Simulation summary

| Crystal | Symmetry | System | Method | Remark | Result | observed |
|---|---|---|---|---|---|---|
| Ga2Al2As3Sb | C2 | - | DFT (PBEsol) | - | aggregate compressional wave velocity VP 4.998 km s⁻¹; isotropic aggregate VS 2.854 km s⁻¹; elastic Debye temperature θD 326.6 K | - |
| NaCaLaCl₆ | P3 | - | TASK | - | theoretical Eg^dir 5.019 eV | - |
| ordered NiGa₀.₅Al₀.₅ | Fm-3m | - | MS-PBEl | - | electronic DOS in a window of about ±0.2 eV centered on the Fermi energy 0.421 states/eV per atom; mean Fermi velocity ⟨vF⟩ 7.223 10⁵ m/s | - |
| Cd₄SnSe₅ | I4/mmm | - | r2SCAN meta-GGA | - | V/N 23.8 Å³ per atom | - |
| SnCdSe₂ | P6₃mc | - | r2SCAN+rVV10 | - | V/N 30.5 Å³ per atom | - |
| CrB-type VB | - | (100)-plane biaxial strain: +2.4% | HSE06 hybrid DFT | without LO-TO splitting | highest-frequency Γ mode without LO–TO splitting 721 cm⁻¹ | - |
| Pb2HgS2Se | P-3m1 | - | r2SCAN meta-GGA | - | ΔHf -0.46 eV atom⁻¹ | - |
| Ru₂Al₃ | I4/mmm | - | PET-MAD-S 1.6 (machine-learned potential) | without LO-TO splitting | highest-frequency Γ mode without LO–TO splitting 410 cm⁻¹ | - |
| In₂Te | C2/m | (001)-plane biaxial strain: -3% | DFT (PBEsol) | - | unit-cell edge length a 12.57 Å; b 4.217 Å; unit-cell edge length c 6.473 Å; mass per unit volume 6.954 g cm⁻³; avg. NN distance rNN 2.993 Å; minimum first-shell distance around In 2.979 Å | unstrained In2Te (phase not stated): density 6.47 g/cm³ |
| CaLa₂GeN | P4/mmm | - | r2SCAN meta-GGA | - | electronic DOS in a window of about ±0.2 eV centered on the Fermi energy 0.432 states/eV per atom | - |
| Ba₄BiCl₅ | Immm | - | r2SCAN+D3(BJ)-ATM | - | V/N 38.1 Å³ per atom | - |
| SrHOI | P6₃mc | - | WC | - | me* 0.31 m₀ | - |
| HfV₂SiC₄ | P3m1 | at the lattice parameters of HfCr₂SiC₄ | r2SCAN meta-GGA | without LO-TO splitting | highest-frequency Γ mode without LO–TO splitting 761 cm⁻¹ | - |
| ordered TiPtSn₀.₇₅Si₀.₂₅ | Amm2 | - | rev-vdW-DF2 | doubtful: it includes the strain energy of another functional's geometry | ΔHf -0.76 eV atom⁻¹ | - |
| MgIr₂ | Fd-3m | - | MACE-MPA-0 (machine-learned potential) | - | V/N 16.4 Å³ per atom | MgIr2 (P63/mmc): volume 16.17 Å³/atom (diffraction) |
| SnB2O3Cl2 | P31m | - | RS-DDH+SOC | - | theoretical energy band gap 4.00 eV | - |
| Ti3S | R-3c | - | DFT (PBEsol) | without LO-TO splitting | highest-frequency Γ mode without LO–TO splitting 512 cm⁻¹ | - |
| rhombohedral KNbO₃ | R3m | +1.5% strain along the [1-100] axis, no transverse cell relaxation | PET-OMAD-S+D3(BJ) (machine-learned potential) | without LO-TO splitting | highest-frequency Γ mode without LO–TO splitting 549 cm⁻¹ | unstrained KNbO3 (R3m): highest zone-centre phonon 600 cm⁻¹ (A1(TO) frequency) |
| SrNiP | P-6m2 | - | r2SCAN meta-GGA | - | mass per unit volume 4.946 g cm⁻³; avg. NN distance rNN 2.564 Å; unit-cell edge length a 3.899 Å; unit-cell edge length c 4.520 Å; average distance from the Ni site to its 3 nearest neighbors 2.251 Å | - |
| Sr₂CdCu | R3m | - | vdW-DF3-opt1 | - | V/N 33.7 Å³ per atom | - |
| AlAsO4 | I41md | - | HSE06 hybrid DFT | - | me* 0.35 m₀ | - |
| LaScCu2O2Te2 | P4mm | - | optPBE-vdW | doubtful: the cell is unstable against strain in DFT | elastic stiffness constant C11 139.9 GPa; elastic stiffness constant C12 41.47 GPa; elastic stiffness constant C13 47.56 GPa; elastic stiffness constant C33 94.49 GPa; elastic stiffness constant C44 -18.99 GPa | - |
| LaRhGe₃ | Fmm2 | - | DFT-LDA | - | electronic DOS in a window of about ±0.4 eV centered on the Fermi energy 0.333 states/eV per atom | - |
| LaSe₂ | Immm | - | PET-OMat-S (machine-learned potential) | - | V/N 29.9 Å³ per atom | - |